crystal  space group  system  method  remark  result  measured
Al1 La1 O3  No. 74  under uniaxial strain of -1% in the [001] direction  DFT (PBEsol)  doubtful  hole effective mass mh* harmonically averaged over directions 1.721 m0  -
Mo1 Ru3 Si3 Ta2  No. 38  -  BLYP  -  cell volume per atom 15.3 Å^3/atom  -
Al1 Mg1 O4 Sc1  No. 160  +1% (0001) biaxial strain  DFT (PBE)  without LO-TO splitting  highest Γ-point phonon frequency 706 cm-1  unstrained Al1 Mg1 O4 Sc1 (alloy, R-3m): highest zone-centre phonon 840 cm⁻¹ (polarised Raman scattering)
CaCdZnO3  P3m1  -4.5% biaxial strain in the (0001) plane  PBE+D3  -  calculated smallest direct gap 0.634 eV  -